Simulation summary

compound & symmetry & case & experiment & functional & calculated band gap [eV] \\
\hline
Y$_{2}$Pt$_{6}$Si(0001) surface & R$\bar{3}$m & 11.5 Å film & - & r2SCAN+SOC & 0.0 \\
Pb$_{3}$Sn$_{2}$SeTe$_{4}$(100) surface & I4/mmm & 4.5 Å film & - & HSE06 & 1.6 \\
RuPt$_{4}$Pd(110) surface & P4/mmm & 5.8 Å film & - & PBEsol & 0.0 \\
Sc$_{2}$N(11$\bar{2}$0) surface & P6$_{3}$mc & 4.8 Å film & - & HSE06 & 0.0 \\
Ir$_{2}$CoNi(100) surface & I$\bar{4}$m2 & 7.2 Å film & - & HSE06 & 0.0 \\
YRhPdIn(110) surface & F$\bar{4}$3m & 9.4 Å film & - & PBEsol & 0.0 \\
CrPd$_{2}$Au & P4/mmm & - & - & HSE06 & 0.0 \\
ZrW$_{4}$Mo$_{5}$(110) surface & P4/mmm & 6.7 Å film & - & vdW-DF3-opt2 & 0.0 \\
KRuO4 & I41/a & - & - & PBEsol+DMFT & 0.0 \\
Na$_{3}$Cu$_{3}$P$_{2}$Se$_{2}$S$_{6}$ & P1 & - & - & HSE06 & 2.9 \\
Ga$_{3}$Al$_{2}$P$_{5}$(100) surface & Imm2 & 5.8 Å film & - & HSE06 & 1.1 \\
Co$_{2}$NiPt$_{7}$Pd$_{2}$ & I4mm & - & - & HSE06 & 0.0 \\
RbSr$_{2}$TaO$_{5}$(010) surface & Immm & 12.5 Å film & - & HSE06 & 3.1 \\
CaPtP(11$\bar{2}$0) surface & P$\bar{6}$m2 & 4.0 Å film & - & HSE06 & 0.0 \\
HfZrVTe$_{6}$ & Cm & - & - & HSE06+D3(BJ) & 0.0 \\
In3TiSn2O6 & C2/m & - & - & PBEsol+DMFT & 0.0 \\
ScTiIr & - & (001) film, about 8 Å thick (on the ordered crystal's own axes), with Zr for the outermost Sc & - & r²SCAN & 0.0 \\
Pb$_{3}$CdS$_{2}$Se$_{2}$(11$\bar{2}$0) surface & R$\bar{3}$m & 10.4 Å film & - & HSE06 & 1.2 \\
K$_{3}$AgH$_{4}$ & Imm2 & - & - & r²SCAN & 2.6 \\
TaAlB & Cmcm & - & - & LDA & 0.0 \\
HgGeSe(11$\bar{2}$0) surface & P3m1 & 9.8 Å film & - & HSE06 & 1.1 \\
CuIn$_{2}$SbSe$_{2}$ & F222 & - & - & LDA & 0.0 \\
TiPd$_{2}$ & - & thin film exposing the (001) face, about 9 Å thick, with Pt for the outermost Pd & - & HSE06 & 0.0 \\
ScPd$_{2}$In$_{7}$(100) surface & I4/mmm & 9.0 Å film & - & r2SCAN+SOC & 0.0 \\
Fe7Pt6 & R-3m & - & - & BEEF-vdW & 0.0 \\
A15 V$_{3}$Pd & Pm$\bar{3}$n & - & band gap = 0 eV (A15, a metal, no gap) & rev-vdW-DF2 & 0.0 \\
Sc$_{2}$BiO(100) surface & P4/nmm & 10.5 Å film & - & HSEsol & 0.0 \\
TlPO3 & P21/c & (001) surface, 18.1 Å film & - & HSE06 & 5.2 \\
K$_{2}$CdO$_{2}$(010) surface & Pbcn & 9.2 Å film & - & HISS & 2.7 \\
CdBr2 & P63mc & sheet, 2 layers & bulk CdBr2 (R-3m): optical gap = 4.96 eV (lowest exciton absorption band) & GW (G₀W₀@r2SCAN) & 5.5 \\
Sc$_{3}$Pd$_{2}$Zn$_{3}$(10$\bar{1}$0) surface & P$\bar{6}$2m & 6.0 Å film & - & HSE06 & 0.0 \\
In$_{2}$SnO$_{5}$(001) surface & Cmcm & 15.7 Å film & - & HSE06 & 2.9 \\